Simulation summary

crystal & space group & method & remark & theoretical band gap [eV] & expt. \\
\hline
Zn$_2$As$_2$O$_7$ & #15 & HSE06 & - & 4.2 & - \\
CuSrK$_2$Cl$_5$ & #36 & HSE06 & - & 4.0 & - \\
TlH$_2$SCl & #51 & HSE06 & - & 3.6 & - \\
RuPb$_2$CaO$_6$ & #148 & HSE06 & - & 0.0 & - \\
ZnCoAs2O7 & P21/c & HSE06 & - & 3.5 & - \\
MgNiNpO6 & C2/c & HSE06 & - & 2.3 & - \\
Na3PrHo2Se6 & C2/m & r²SCAN+rVV10 & 4f levels left out & 2.1 & - \\
ordered Sr$_{0.5}$Ca$_{0.5}$S & #123 & HSE06 & - & 3.4 & - \\
TbRbSe$_2$ & #166 & HSE06 & 4f levels left out & 2.7 & - \\
BiBa$_3$P & #14 & r²SCAN+rVV10 & - & 0.9 & - \\
Pd3ScS4 & Pm-3n & HSE06 & - & 0.0 & - \\
Sr$_2$NiSe$_2$O$_6$Cl$_2$ & #14 & HSE06 & - & 5.0 & - \\
Tl$_5$IF$_8$ & #82 & r2SCAN & - & 3.0 & - \\
CuNbO3 & R-3 & HSE06 & - & 2.4 & CuNbO3 (monoclinic, C2/m): band gap = 2.0 eV \\
Tb$_{16}$B$_4$Br$_{23}$ & #12 & HSE06 & 4f levels left out & 0.0 & - \\
VZrCl$_6$ & #163 & HSE06 & - & 2.7 & - \\
ordered Ga$_{0.8}$Al$_{0.2}$Sb & #160 & HSE06 & - & 1.0 & Ga0.8Al0.2Sb (alloy, F-43m): band gap = 0.94 eV (300 K, cast ingot, p-type 8.6e17 to 2.8e18 cm-3, optical) \\
NiKCs$_2$Br$_6$ & #164 & HSE06 & - & 0.0 & - \\
KMnMo2O8 & No. 2 & r²SCAN+U & - & 1.8 & - \\
NbBr$_3$Cl & #12 & HSE06 & - & 1.8 & - \\
BaSbF7 & P-1 & HSE06 & - & 5.7 & - \\
GaGeI & #63 & HSE06 & - & 0.9 & - \\
MgCu$_2$SiS$_4$ & #121 & HSE06 & - & 3.0 & MgCu2SiS4 (Pmn21): band gap = 3.2 eV (powder, UV/Vis/NIR diffuse reflectance) \\
W$_6$BaO$_{18}$ & #183 & HSE06 & - & 0.0 & - \\